Simulation summary

compound; symmetry; system; functional; remark; result; expt.
Ag1 Bi2 Cl1 Se3; P2_1/m, no. 11; -; r²SCAN+rVV10; -; calculated band gap 0.71 eV; -
Fe1 Li1 O2; Pmc2_1, no. 26; -; r²SCAN+U; -; "crystallographic density D_x 3.59 g/cm3; energy above the convex hull of competing phases 14 meV/atom"; Fe1 Li1 O2 (cubic, Fm-3m): density = 4.368 g/cm³ (single crystal)
Al1 F6 K2 Ni1; I4/mmm, no. 139; -; r²SCAN+U; -; atomic volume 13.5 A^3/atom; -
Br1 Cl7 Ru1; P-1, no. 2; -; r²SCAN+rVV10; -; ΔE_f -0.49 eV atom⁻¹; -
Cl3 Cs1 Pd1; Pm-3m, no. 221; -; r²SCAN+rVV10; -; "crystallographic density D_x 4.61 g/cm3; energy above the convex hull of competing phases -44 meV/atom; atomisation energy per atom 3.27 eV atom⁻¹"; -
Al1 Be1 Ni2; Fm-3m, no. 225; -; r2SCAN; -; "crystallographic density D_x 6.15 g/cm3; energy above the convex hull of competing phases 61 meV/atom; atomisation energy per atom 4.68 eV atom⁻¹; density of states at the Fermi energy 0.51 per eV per atom"; -
Li2CeF6; P-31m; -; r2SCAN; -; atomic volume 11.9 A^3/atom; -
S4 Sc2 Th1; P2/m, no. 10; -; r2SCAN; -; "shear modulus G 44 GPa; Young's modulus 113 GPa"; -
ordered InSe0.5S0.5; R3m, no. 160; -; HSE06; -; calculated min. direct gap 1.48 eV; -
F4 Lu2 N1 Na1; C2/c, no. 15; -; r2SCAN; -; ΔE_f -3.33 eV atom⁻¹; -
Na1 O6 Ti2 V1; P2_1/m, no. 11; -; r²SCAN+rVV10; -; "maximum on-site magnetic moment 1.41 Bohr magnetons; magnetization 0.00 T; energetic preference for ferromagnetism over the lowest-lying alternative ordering -3.5 meV per magnetic atom"; -
Br12 Mo2 W1; P-31m, no. 162; -; r²SCAN+rVV10; -; ΔE_f -0.66 eV atom⁻¹; -
Ag1 K2 Se4 V1; Fddd, no. 70; -; r²SCAN+rVV10; -; "crystallographic density D_x 4.10 g/cm3; energy above the convex hull of competing phases -21 meV/atom; atomisation energy per atom 3.58 eV atom⁻¹"; -
Co2 H1 Na1 O4; P2_1/m, no. 11; -; HSE06; -; calculated min. direct gap 4.15 eV; -
Hg1 Pd1; P6_3/mmc, no. 194; -; r2SCAN; -; magnetic moment per atom 0.00 μ_B/atom; -
Ge3 Si2 Y3; P-62m, no. 189; -; r2SCAN; -; magnetic moment per atom 0.00 μ_B/atom; -
Bi1 Mn1 O3; Pc, no. 7; -; r²SCAN+U+rVV10; -; "maximum on-site magnetic moment 3.49 Bohr magnetons; magnetization 0.75 T; absolute value of the spin polarization at E_F 100 %; energetic preference for ferromagnetism over the lowest-lying alternative ordering 70 meV per magnetic atom"; "Bi1 Mn1 O3 (monoclinic distorted perovskite, C2/c): saturation moment per atom = 0.72 μB (ceramic, 5 K, magnetometry); Bi1 Mn1 O3 (monoclinic perovskite, C2): ordered moment = 3.2 μB (for Mn, 20 K, neutron powder diffraction)"
F7 K1 Mo2; P2/m, no. 10; -; PBE; -; "maximum on-site magnetic moment 0.81 Bohr magnetons; magnetization 0.00 T; energetic preference for ferromagnetism over the lowest-lying alternative ordering -102 meV per magnetic atom"; -
H8 Mg1 Tc1; P-1, no. 2; -; r2SCAN; -; ΔE_f -0.10 eV atom⁻¹; -
Li1 Rh1 Ru1 Sb1; P4/nmm, no. 129; no spin; r2SCAN; -; atomic volume 14.4 A^3/atom; -
TlNi3O6; C2/m; -; r²SCAN+U; the magnetic order is undecided; magnetic moment per atom 0.30 μ_B/atom; -
Ba1 Co2 Sb2; I4/mmm, no. 139; -; r²SCAN+rVV10; -; atomic volume 22.5 A^3/atom; -
VOF; Fddd; -; PBE; -; ΔE_f -2.41 eV atom⁻¹; -
Ba2Rh3Pb; R-3m; -; r2SCAN; -; "crystallographic density D_x 9.67 g/cm3; energy above the convex hull of competing phases 69 meV/atom; atomisation energy per atom 4.17 eV atom⁻¹; density of states at the Fermi energy 0.54 per eV per atom"; -